Simulation summary

## NaAgCl2 (P4/mmm)
DFT (LDA) results
atomic volume: 19.6 Å³/atom

## CaCP2 (R-3m)
DFT-PBEsol results
atomic volume: 26.3 Å³/atom

## zinc-blende AlAs, under an applied pressure of 4 GPa
GFN1-xTB (tight binding) results
atomic volume: 20.6 Å³/atom
lab value: AlAs (F-43m) at ambient pressure: volume = 22.67 Å³/atom (diffraction)

## MgO (Fm-3m)
revPBE results
atomic volume: 9.9 Å³/atom
lab value: volume = 9.44 Å³/atom (diffraction)

## tetragonal CaC2, under an applied pressure of 5 GPa
RPBE results
atomic volume: 15.5 Å³/atom
lab value: CaC2 (P-1) at ambient pressure: volume = 16.32 Å³/atom (diffraction)

## InAlP2 (P3m1), +0.8% biaxial strain in the (0001) plane
GFN1-xTB (tight binding) results
atomic volume: 24.1 Å³/atom

## B1 InN
PBEsol+D3 results
atomic volume: 12.3 Å³/atom
lab value: InN (P63mc): volume = 15.39 Å³/atom (diffraction)

## Ti2HfCN2 (I4/mmm)
DFT-PBEsol results
atomic volume: 10.3 Å³/atom

## InI (Cmcm)
DFT-PBE results
atomic volume: 39.0 Å³/atom
lab value: volume = 37.35 Å³/atom (diffraction)

## RbO3Cl (R3m)
SevenNet-l3i5 (machine-learned potential) results
remark: doubtful: it relaxed to a cell whose proportions differ from the given one's by over 8%
atomic volume: 19.3 Å³/atom
lab value: volume = 17.51 Å³/atom (diffraction)

## InAl2As3 (P3m1)
DFT-r2SCAN results
atomic volume: 24.7 Å³/atom

## cubic CaF2, biaxial ε∥ = -2%, (001) plane
PBE+D3(BJ) results
atomic volume: 13.3 Å³/atom
lab value: unstrained CaF2 (Fm-3m): volume = 13.58 Å³/atom (diffraction)

## rock-salt ZnO (Fm-3m)
PET-OMAD-S+D3(BJ) (machine-learned potential) results
atomic volume: 9.5 Å³/atom
lab value: ZnO (P63mc): volume = 11.90 Å³/atom (298 K, diffraction)

## cubic BP, under uniaxial strain of +1.6% in the [001] direction
DFT-PBEsol results
atomic volume: 11.7 Å³/atom
lab value: unstrained BP (F-43m): volume = 11.68 Å³/atom (diffraction)

## tetragonal PdO (P4_2/mmc), under an applied pressure of 10 GPa
DFT-PBE results
atomic volume: 12.3 Å³/atom
lab value: PdO (P42/mmc) at ambient pressure: volume = 12.23 Å³/atom (diffraction)

## ordered In0.5Al0.5P0.5As0.5 (Pmm2), biaxial ε∥ = -0.5%, (001) plane
PET-OMAD-S (machine-learned potential) results
atomic volume: 23.9 Å³/atom

## Y2C (R-3m), -3% uniaxial strain along [0001]
DFT-r2SCAN results
atomic volume: 22.6 Å³/atom
lab value: unstrained Y2C (R-3m): volume = 22.71 Å³/atom (diffraction)

## BeTe (F-43m)
DFT-PBE results
atomic volume: 22.7 Å³/atom

## LiAg2Ge (Fm-3m)
PET-OMAD-S (machine-learned potential) results
atomic volume: 15.6 Å³/atom
lab value: volume = 15.82 Å³/atom (diffraction)

## 2H-SiC (P63mc)
DFT-r2SCAN results
atomic volume: 10.3 Å³/atom
lab value: volume = 10.34 Å³/atom (diffraction)

## Cu (Fm-3m)
DFT-PBE results
atomic volume: 11.9 Å³/atom
lab value: volume = 11.81 Å³/atom (diffraction)

## AlBAs2 (R3m), under an applied pressure of 10 GPa
PBE+D3(BJ) results
atomic volume: 16.5 Å³/atom

## CaCu2Si2 (I4/mmm)
PET-OMAD-S (machine-learned potential) results
atomic volume: 15.7 Å³/atom
lab value: volume = 16.32 Å³/atom (diffraction)

## fcc Au
DFT-PBEsol results
atomic volume: 17.0 Å³/atom
lab value: volume = 16.88 Å³/atom (293 K, diffraction)

## α-AlH3, under an applied pressure of 10 GPa
DFT-PBEsol results
atomic volume: 6.7 Å³/atom
lab value: AlH3 (Pnnm) at ambient pressure: volume = 9.52 Å³/atom (293 K, diffraction)

## M'-type YTaO4
DFT-PBEsol results
atomic volume: 12.1 Å³/atom
lab value: volume = 12.25 Å³/atom (diffraction)

## YCo2Si2 (I4/mmm)
PET-OMAD-S (machine-learned potential) results
atomic volume: 14.2 Å³/atom

## TiTaWC3 (I4mm)
PET-OMat-S (machine-learned potential) results
atomic volume: 10.7 Å³/atom

## C15 Laves phase BaPt2
DFT-PBEsol results
atomic volume: 20.5 Å³/atom

## rock-salt CaO
DFT-PBEsol results
atomic volume: 13.6 Å³/atom
lab value: volume = 13.94 Å³/atom (298 K, diffraction)

## KLiTe (P4/nmm), under uniaxial strain of +2% in the [001] direction
vdW-DF-cx results
atomic volume: 30.1 Å³/atom
lab value: unstrained KLiTe (P4/nmm): volume = 30.12 Å³/atom (diffraction)

## Cu3AlIn2O6 (C2/m)
DFT-PBEsol results
atomic volume: 12.3 Å³/atom